Simulation summary

Sb2SSeTe (C2/m), sheet, 3 layers
functional: HSE06+D3(BJ)
computed smallest direct gap: 0.395 eV

Fe3Ir (No. 59), (100) surface plane, 4.0 Å film
functional: DFT-r2SCAN
remark: doubtful
work function: 4.70 eV

HgPtCl6 (C2/m), sheet, 2 layers
functional: DFT-r2SCAN
ionization potential: 6.93 eV

Sr2CeIrO6 (No. 14), (010) surface plane, 5.8 Å film
functional: DFT-r2SCAN
net moment: 0.10 μB per atom

Hf4SbAs2P (No. 187), (11-20) surface plane, 9.4 Å film
functional: DFT-HSE06
computed band gap: 0.00 eV

Hf3C2O (C2/m)
functional: MACE-MPA-0 (machine-learned potential)
bulk modulus: 236 GPa

HfZr4TiN6 (P3m1)
functional: DFT-r2SCAN
lattice constant a: 3.202 Å
lattice constant c: 15.64 Å

HfSnPtSe6 (R3), sheet, 1 layer
functional: r2SCAN+D3(BJ)
energy of formation: -0.67 eV per atom

Ti6RhCu (I4/mmm), (100) surface, 10.6 Å film
functional: DFT-PBEsol
work function: 4.12 eV

Ti8Sn (No. 139), V_{Ti}^{0} defect (next to 2 Sn and 10 Ti), 27-atom cell, Ti-rich
functional: DFT-r2SCAN
defect formation energy: 1.87 eV

CuC4N3 (No. 46)
functional: HSE06+D3
density: 2.169 g/cm³
mean distance to the nearest neighbour: 1.281 Å
lattice constant a: 7.749 Å
lattice constant b: 10.73 Å
lattice constant c: 5.659 Å
mean distance from Cu to its 3 nearest neighbours: 1.912 Å

Ba2Al (No. 139), Ba_{i}^{0} defect, 27-atom cell, Al-rich
functional: DFT-PBEsol
defect formation energy: 1.33 eV

PdGa3 (No. 63), (100) surface plane, 5.1 Å film
functional: DFT-r2SCAN
mean distance to the nearest neighbour: 2.471 Å
distance between the film's outermost nuclei: 3.356 Å
shortest distance between two atoms: 2.423 Å

Cs2Li3At5 (C2/m)
functional: WC
remark: doubtful: it includes the strain energy of another functional's geometry
energy of formation: -1.30 eV per atom

ZrTi2VN4 (No. 166)
functional: r2SCAN+D3(BJ)-ATM
density of states within about 0.4 eV of the Fermi level: 0.490 states/eV per atom

Ti2NbAl5 (I4/mmm), (100) surface, 7.8 Å film
functional: DFT-HSE06
density of states within about 0.2 eV of the Fermi level: 0.442 states/eV per atom

CaNi2SiAs (No. 107), As_{i}^{0} defect, 25-atom cell, from the pure elements
functional: DFT-HSE06
remark: doubtful: it includes the strain energy of another functional's geometry
defect formation energy: 2.94 eV

Ag2CdGeSe3Te (No. 38)
functional: PET-OMAD-S (machine-learned potential)
volume: 27.1 Å³ per atom

MgCu2SiSe3Te (Cm)
functional: HISS
computed widest gap near the Fermi level: 2.330 eV
computed gap between filled and empty levels: 2.330 eV

Cu2P (No. 225), (111) surface plane, 9.4 Å film
functional: DFT-r2SCAN
work function: 4.61 eV

RuZnO4 (No. 13)
functional: DFT-r2SCAN
shortest distance between two atoms: 1.810 Å

Pd8Au2Te (No. 12), (100) surface plane, 20.6 Å film
functional: BLYP
work function: 4.73 eV

BaYCo4P4 (P4/mmm)
functional: PBEsol+DMFT
largest lasting moment of a d shell in the paramagnet: 0.240 μB
largest instantaneous moment of a d shell: 1.386 μB
mass enhancement of the quasiparticles: 1.401

NbGe2 (P3212), Bi substituting for Ge, 1 in 18
functional: TM
density of states within about 0.4 eV of the Fermi level: 0.366 states/eV per atom

ZnIn2Se4 (No. 8)
functional: rev-vdW-DF2
volume: 26.7 Å³ per atom
experiment: ZnIn2Se4 (I-4): volume = 26.60 Å³/atom (diffraction)

La2PdGe2 (No. 12), (010) surface plane, 8.8 Å film
functional: PET-OMAD-S (machine-learned potential)
surface energy: 1.11 J/m²

PtAu5 (No. 65)
functional: HSE03
computed band gap: 0.00 eV

Nb5TaGe4 (P4/m)
functional: SevenNet-l3i5 (machine-learned potential)
bulk modulus: 163 GPa

CsRbTlSb (No. 44), (010) surface plane, 12.4 Å film
functional: optB88-vdW
remark: doubtful: it includes the strain energy of another functional's geometry
surface energy: 0.29 J/m²

CuGa2AsSe2 (No. 36), (010) surface plane, 10.3 Å film
functional: SG4
electron affinity: 3.96 eV

HgZnSe2 (No. 156), V_{Se}^{0} defect (site 6 of 8), 48-atom cell, from the pure elements
functional: DFT-HSE06
remark: doubtful: it includes the strain energy of another functional's geometry
defect formation energy: 2.28 eV

GdAl, (110) film, about 8 Å thick
functional: DFT-PBEsol
lattice constant a: 3.583 Å
lattice constant b: 5.067 Å
mean distance to the nearest neighbour: 3.101 Å
height between the outermost atoms: 5.192 Å